Simulation summary

GFN1-xTB (tight binding) predicts that rhombohedral In6AlP5As2 (R3m, rhombohedral) has a frequency of the lowest Γ-point optical mode (negative values denote imaginary frequencies) of 21.99 cm-1.

DFT (PBE) predicts that trigonal Pt-Cu-Al compound PtCuAl3 (P3m1, trigonal) (-1% biaxial strain in the (0001) plane) has a strain perpendicular to the (0001) plane of 0.540 %.

DFT (PBEsol) gives rhombohedral ordered KCl0.5Br0.5 (R-3m, rhombohedral) a volume per atom of 32 Å³/atom.

PET-OMat-S (machine-learned potential) predicts that thortveitite-type Mg2As2O7 has a volume per atom of 12 Å³/atom. Measurements on it find a volume of 11.77 Å³/atom (diffraction).